Computed values

orthorhombic ordered Sn0.1Si0.4Ge0.5 [Imm2], -2% biaxial strain in the (001) plane; LDA (remark: doubtful: the gap is so narrow that the bands may be crossed or inverted); calculated E_gap 0.02 eV
HfMoC2 [P4/mmm]; r2SCAN (remark: doubtful: it includes the strain energy of another functional's geometry); formation energy per atom -0.51 eV/atom
monoclinic ordered Ta0.4Nb0.6N [C2/m], at 4 GPa; AM05; electronic density of states near the Fermi level (within about 0.2 eV) 0.388 states/eV per atom
tetragonal ZrHfPb2O6 [I4mm], -1% biaxial strain in the (110) plane; PBEsol (remark: doubtful); hole effective mass (harmonic mean over directions) 0.534 m0
alpha-Cs3Sb2Cl9 [P321]; PBE; calculated smallest valence-to-conduction band gap at the same k-point 2.492 eV; vs observed: Cs3Sb2Cl9 (orthorhombic beta phase, Pnma): optical gap 2.86 eV (UV-vis absorption)
Cd3S2Te [P3m1]; PBEsol; volume per atom 27.7 Å³/atom
AgReO4 [I41/a], +2.4% biaxial strain in the (100) plane; WC; electron effective mass m* 1.03 m0
cubic BiAlO3; LDA (remark: doubtful: it includes the strain energy of another functional's geometry); formation energy per atom -2.41 eV/atom
tetragonal Ru5W4Ti [P4/mmm], on the lattice of TiNb4Ru5; WC (remark: doubtful); electronic density of states near the Fermi level (within about 0.2 eV) 1.276 states/eV per atom
orthorhombic AlGa2As3 [Imm2], -1% biaxial strain in the (001) plane; PBEsol; hole effective mass (harmonic mean over directions) 0.132 m0; strain-induced change in total energy 1.730 meV atom⁻¹; direction-averaged in-plane stress σ_ip (positive for tension) -1.162 GPa
antiperovskite AuRb3O [Pm-3m]; PBE; formation energy per atom -0.66 eV/atom
half-Heusler TaFeSb [F-43m]; PBEsol; calculated smallest valence-to-conduction band gap at the same k-point 1.545 eV